Experiment gives Mn2SiO4 (Pnma) an ordered moment of 2.56 μB (tephroite, single crystal, for Mn, 20 K, M1 site, antiferromagnetic component, in applied magnetic field, polarized neutron diffraction). r2SCAN+U predicts that Mn2SiO4 (Pnma) has a Mn spin moment of 4.26 Bohr magnetons. When Mn2Sb (P4/nmm) is measured, the ordered moment is 3.87 μB (Cu2Sb type, for Mn, Mn II site). vdW-DF3-opt2 gives Cu2Sb-type Mn2Sb a Mn spin moment of 3.14 Bohr magnetons. In experiments on MnS (Fm-3m), the ordered moment is 4.54 μB (for Mn, at 4.2 K, by neutron diffraction). vdW-DF3-opt2 predicts that alabandite (MnS) has a Mn spin moment of 4.02 Bohr magnetons. As measured, MnS2 (Pa-3) has an ordered moment of 5 μB (for Mn, 4.2 K). rVV10 predicts that hauerite (MnS2) (Pa-3) has a Mn spin moment of 1.05 Bohr magnetons. Measurements on Mn2VAl (Fm-3m) find an ordered moment of 1.5 μB (for Mn, give or take 0.3, by neutron diffraction) and an ordered moment of 0.9 μB (for V, by neutron diffraction). optB88-vdW gives Heusler Mn2VAl (Fm-3m) a Mn spin moment of 1.35 Bohr magnetons and a V spin moment of 0.70 Bohr magnetons. SCAN gives CdCl2-type MnCl2 a Mn spin moment of 4.44 Bohr magnetons. As measured, MnSO4 (Cmcm) has an ordered moment of 4.8 μB (for Mn, 4.2 K, neutron powder diffraction). vdW-DF2 predicts that α-MnSO4 has a Mn spin moment of 4.15 Bohr magnetons. In the lab, MnI2 (P-3m1) shows an ordered moment of 4.6 μB (hexagonal, for Mn, neutron diffraction). DFT (PBE) predicts that CdI2-type MnI2 has a Mn spin moment of 4.42 Bohr magnetons. optB88-vdW predicts that α-MnMoO4 (C2/m) has a Mn spin moment of 3.92 Bohr magnetons. In the lab, Mn1 P1 Se3 (R-3) shows an ordered moment of 4.67 μB (for Mn, give or take 0.15, at 15 K, by neutron total scattering, on a powder). vdW-DF-cx gives rhombohedral Mn1 P1 Se3 (R-3) a Mn spin moment of 4.15 Bohr magnetons. Experimentally, Mn2Mo3O8 (P63mc) has an ordered moment of 4.2 μB (for Mn, 2 K, neutron powder diffraction). rVV10 predicts that iseite (Mn2Mo3O8) has a Mn spin moment of 3.85 Bohr magnetons and a Mo spin moment of 0.02 Bohr magnetons. Measurements on Ba1 Mn2 P2 (I4/mmm) find an ordered moment of 4.2 μB (for Mn, give or take 0.1, at a low temperature). HSE06 hybrid DFT gives tetragonal Ba1 Mn2 P2 (I4/mmm) a Mn spin moment of 4.10 Bohr magnetons. In the lab, Br2 Mn1 (P-3m1) shows an ordered moment of 5 μB (trigonal, for Mn, 1.35 K). r2SCAN meta-GGA predicts that trigonal Br2 Mn1 (P-3m1) has a Mn spin moment of 4.51 Bohr magnetons. Experimentally, Mn5Si3 (P63/mcm) has an ordered moment of 2.3 μB (for Mn, the largest of the sites' moments). r2SCAN meta-GGA predicts that hexagonal Mn5Si3 (P63/mcm) has a Mn spin moment of 3.25 Bohr magnetons. Measurements on MnFe2O4 (Fd-3m) find an ordered moment of 4.6 μB (spinel, for Mn, 4.2 K, tetrahedral A-site average, about 81% Mn, rest Fe, neutron diffraction) and an ordered moment of 4.6 μB (spinel, for Fe, 4.2 K, octahedral B site, neutron diffraction). r2SCANh predicts that spinel MnFe2O4 has a Mn spin moment of 3.89 Bohr magnetons and a Fe spin moment of 3.98 Bohr magnetons. As measured, MnTiO3 (R-3) has an ordered moment of 4.55 μB (I, for Mn, neutron diffraction). r2SCAN+U gives pyrophanite (MnTiO3) a Mn spin moment of 4.16 Bohr magnetons. Experiment gives Ga4 Mn1 (Im-3m) an ordered moment of 0.8 μB (cubic PtHg4 type, for Mn, 1.5 K, neutron powder diffraction). B3LYP predicts that cubic Ga4 Mn1 (Im-3m) has a Mn spin moment of 2.65 Bohr magnetons. revPBE gives MnB4 (P21/c) a Mn spin moment of 0.00 Bohr magnetons. revTPSS gives chalcopyrite MnGeAs2 a Mn spin moment of 3.82 Bohr magnetons. MS2 predicts that Heusler Ru2MnGa (Fm-3m) has a Mn spin moment of 2.17 Bohr magnetons. r2SCAN meta-GGA predicts that orthorhombic Gd1 Mn1 O3 (Pnma) has a Mn spin moment of 3.28 Bohr magnetons. Experimentally, Mn3Sn (P63/mmc) has an ordered moment of 3 μB (for Mn, by neutron diffraction). AM05 gives Mn3Sn (P63/mmc) a Mn spin moment of 1.81 Bohr magnetons. Measurements on Lu1 Mn1 O3 (P63cm) find an ordered moment of 3.3 μB (for Mn, 10 K, neutron powder diffraction). DFT (PBE) predicts that hexagonal Lu1 Mn1 O3 (P6_3cm) has a Mn spin moment of 3.05 Bohr magnetons. As measured, MnPt (P4/mmm) has an ordered moment of 4.3 μB (tetragonal, for Mn, 290 K). r2SCANh gives MnPt (P4/mmm) a Mn spin moment of 4.23 Bohr magnetons. When Mn3Ge (P63/mmc) is measured, the ordered moment is 2.4 μB (D0_19, for Mn, 77 K, composition Mn3.4Ge). r2SCAN0 gives D019 Mn3Ge a Mn spin moment of 4.46 Bohr magnetons. LAK gives orthorhombic perovskite NaMnF3 a Mn spin moment of 4.24 Bohr magnetons. rVV10 predicts that tetragonal Mn2B (I4/mcm) has a Mn spin moment of 1.03 Bohr magnetons and a B spin moment of 0.00 Bohr magnetons. When YMnO3 (P63cm) is measured, the ordered moment is 2.9 μB (hexagonal, for Mn, 30 K, neutron powder diffraction). r2SCANh predicts that h-YMnO3 (P6_3cm) has a Mn spin moment of 3.23 Bohr magnetons. Experimentally, MnSi (P213) has an ordered moment of 0.4 μB (cubic B20, for Mn, helimagnetic ordered state). optB88-vdW predicts that FeSi-type MnSi has a Mn spin moment of 0.98 Bohr magnetons. Experimentally, MnWO4 (P2/c) has an ordered moment of 4.5 μB (wolframite, monoclinic P2/c, for Mn, 9 K, neutron diffraction). r2SCAN with its own U and V predicts that huebnerite MnWO4 (on the r2SCAN+U structure) has a Mn spin moment of 4.26 Bohr magnetons. When Mn3Si (Fm-3m) is measured, the ordered moment is 2 μB (Heusler type, for Mn, Mn I site, approximate). RPBE gives D03 Mn3Si a Mn spin moment of 2.60 Bohr magnetons. revPBE+D3 predicts that monoclinic Mn3 S12 Sb4 Sm2 (C2/m) (remark: D3 may have made this false; 4f moments left out) has a Mn spin moment of 3.94 Bohr magnetons.